Calculated properties

Calculations on SrNb₆Sn₆ (No. 191) with r2SCAN meta-GGA yield a lattice constant a of 5.819 Å and a lattice constant c of 9.712 Å.
With r2SCAN meta-GGA, we obtain for a substitutional zinc impurity at the indium site (ZnIn) in AuAg₃In (No. 160) (1 out of 7) a lattice constant a of 2.993 Å, a lattice constant c of 35.32 Å, a mean distance from the doped site to its 12 nearest neighbours of 2.942 Å and a change in volume per atom of -1.768 %.
Calculations on Pd₂AsSe (No. 14) with r2SCAN meta-GGA yield a lattice constant a of 7.968 Å, a lattice constant b of 6.302 Å and a lattice constant c of 5.822 Å.
Calculations on B₃P₂Sb (No. 156) with r2SCAN meta-GGA yield a lattice constant a of 3.387 Å and a lattice constant c of 16.61 Å.
Calculations on Li substituting for Ga (site 2 of 2) in Mn4Co8Ga3Al (R-3m) (1 in 9) with DFT (PBEsol) yield a lattice constant a of 3.973 Å, a lattice constant c of 38.93 Å, a mean distance from the doped site to its 8 nearest neighbours of 2.408 Å and a change in volume per atom of -0.648 %.
With r2SCAN meta-GGA, we obtain for VPt3 (Pm-3m) a lattice constant a of 3.901 Å. In the lab, VPt3 (Pm-3m) shows a = 3.87 Å (diffraction).
With r2SCAN meta-GGA, we obtain for a substitutional chlorine impurity at the tellurium site (ClTe) in a sheet of zirconium monotelluride (1 out of 18) a lattice constant a of 3.771 Å, a height between the outermost atoms of 4.377 Å, a mean distance from the doped site to its 5 nearest neighbours of 2.773 Å and a change in area per atom of -0.763 %.
With r2SCAN meta-GGA, we obtain for Pd substituting for Pt in PtNi3GeSi3 (R3) (1 in 4) a lattice constant a of 6.483 Å, a lattice constant c of 8.174 Å, a mean distance from the doped site to its 13 nearest neighbours of 2.671 Å and a change in volume per atom of -0.178 %.
Calculations on a substitutional phosphorus impurity at the germanium site (PGe) (site 4 of 4) in Si₅CGe₄ (No. 1) (1 out of 12) with r2SCAN meta-GGA (remark: doubtful: the cells may differ in a second way, such as a distortion that only some of them made, so their differences needn't come from the stated change) yield a lattice constant a of 3.821 Å, a lattice constant b of 5.250 Å, a lattice constant c of 9.942 Å, a mean distance from the doped site to its nearest neighbour of 1.782 Å and a change in volume per atom of 0.047 %.
Calculations on RhCo₂Al₃ (No. 123) with DFT (PBEsol) yield a lattice constant a of 2.883 Å and a lattice constant c of 8.596 Å.
Calculations on a substitutional gallium impurity at the tungsten site (GaW) in WRh₃ (No. 194) (x_Ga = 8.33%) with r2SCAN meta-GGA yield a lattice constant a of 5.457 Å, a lattice constant c of 4.348 Å, a mean distance from the doped site to its 12 nearest neighbours of 2.730 Å and a change in volume per atom of -0.135 %.
Calculations on Fe₄Co₂SnSi (No. 115) with DFT (PBEsol) yield a lattice constant a of 3.992 Å, a lattice constant c of 5.857 Å, a density of 8.681 g/cm³, a mean distance to the nearest neighbour of 2.442 Å and a mean distance from Fe to its 8 nearest neighbours of 2.477 Å.
With r2SCAN meta-GGA, we obtain for AlB2-type scandium diboride a lattice constant a of 3.142 Å and a lattice constant c of 3.527 Å. Measurements on it find a = 3.146, c = 3.518 Å (hexagonal).
Calculations on Ta₅Mo₂ (No. 166) with r2SCAN meta-GGA yield a lattice constant a of 4.624 Å, a lattice constant c of 19.56 Å, a density of 15.08 g/cm³, a mean distance to the nearest neighbour of 2.728 Å and a shortest distance between two atoms of 2.694 Å.
With rVV10, we obtain for Hf₅Se₇Te₃ (No. 156) a lattice constant a of 3.846 Å and a lattice constant c of 32.02 Å.
Calculations on Cu substituting for Au in Pt6AuSn (P4/mmm) (1 in 4) with r2SCAN meta-GGA yield a lattice constant a of 3.992 Å, a lattice constant c of 7.972 Å, a mean distance from the doped site to its 12 nearest neighbours of 2.774 Å and a change in volume per atom of -0.986 %.
With r2SCAN meta-GGA, we obtain for a substitutional tin impurity at the sulfur site (SnS) in tetragonal Cu₃AsS₄ (1 out of 16) a lattice constant a of 5.297 Å, a lattice constant c of 10.62 Å, a mean distance from the doped site to its 4 nearest neighbours of 2.638 Å and a change in volume per atom of 2.727 %.
With r2SCAN meta-GGA, we obtain for Y3O (R-3c) a lattice constant a of 6.199 Å and a lattice constant c of 16.83 Å.
With r2SCAN meta-GGA, we obtain for As substituting for Mg (4-fold site) in Mg3Nb6O11 (P-3m1) (1 in 6) a lattice constant a of 6.069 Å, a lattice constant c of 7.492 Å, a mean distance from the doped site to its 4 nearest neighbours of 2.026 Å and a change in volume per atom of 1.017 %.
Calculations on a substitutional germanium impurity at the arsenic site (GeAs) (site 4 of 7) in In₆GaAs₇ (No. 160) (x_Ge = 14.3%) with r2SCAN meta-GGA yield a lattice constant a of 4.288 Å, a lattice constant c of 73.20 Å and a change in volume per atom of 0.189 %.
Calculations on ScHfZn₂ (No. 225) with r2SCAN meta-GGA yield a lattice constant a of 6.604 Å, a density of 8.170 g/cm³, a mean distance to the nearest neighbour of 2.859 Å and a shortest distance between two atoms of 2.859 Å.
Calculations on Sc₂RuZn₂ (No. 139) with r2SCAN meta-GGA yield a lattice constant a of 3.234 Å, a lattice constant c of 16.20 Å, a density of 6.309 g/cm³, a mean distance to the nearest neighbour of 2.695 Å and a shortest distance between two atoms of 2.622 Å.
With r2SCAN meta-GGA, we obtain for Zr3Ni4Si4 (Immm) a lattice constant a of 3.856 Å, a lattice constant b of 6.368 Å and a lattice constant c of 12.69 Å.
With r2SCAN meta-GGA, we obtain for a substitutional zirconium impurity at the hafnium site (ZrHf) in HfRu₃C (No. 221) (1 out of 8) a lattice constant a of 4.061 Å, a mean distance from the doped site to its 12 nearest neighbours of 2.878 Å and a change in volume per atom of 0.113 %.
Calculations on Rb₄AuBr₃ (No. 65) with r2SCAN meta-GGA yield a lattice constant a of 9.829 Å, a lattice constant b of 13.88 Å and a lattice constant c of 4.896 Å.
With r2SCAN meta-GGA, we obtain for Pb substituting for Ir in B2 IrAl (Pm-3m) (1 in 16) a lattice constant a of 3.025 Å, a mean distance from the doped site to its 8 nearest neighbours of 2.735 Å and a change in volume per atom of 3.227 %.
With DFT (PBEsol), we obtain for FeCoPt₂ (No. 47) a lattice constant a of 2.674 Å, a lattice constant b of 3.685 Å, a lattice constant c of 5.356 Å, a density of 15.89 g/cm³, a mean distance to the nearest neighbour of 2.638 Å and a shortest distance between two atoms of 2.634 Å.
Calculations on a substitutional gallium impurity at the platinum site (GaPt) in FePt₂Ni₉ (No. 123) (1 out of 8) with r2SCAN meta-GGA yield a lattice constant a of 3.588 Å, a lattice constant c of 10.71 Å, a mean distance from the doped site to its 12 nearest neighbours of 2.534 Å and a change in volume per atom of -0.491 %.
With r2SCAN meta-GGA, we obtain for silicon dioxide (No. 122) a lattice constant a of 4.947 Å and a lattice constant c of 7.314 Å. Experimentally, it has a = 5.07, c = 7.17 Å (β-cristobalite).
Calculations on ZrSn₃SSe₇ (No. 1) with rVV10 yield a lattice constant a of 3.897 Å, a lattice constant b of 6.784 Å and a lattice constant c of 12.65 Å.
With r2SCAN meta-GGA, we obtain for Sn substituting for In (next to 4 As) in In5AlP4As2 (P-4m2) (1 in 20) a lattice constant a of 4.177 Å, a lattice constant c of 17.75 Å, a mean distance from the doped site to its 4 nearest neighbours of 2.664 Å and a change in volume per atom of 0.697 %.
Calculations on ScAsTe (No. 129) with r2SCAN meta-GGA yield a lattice constant a of 3.907 Å and a lattice constant c of 8.791 Å.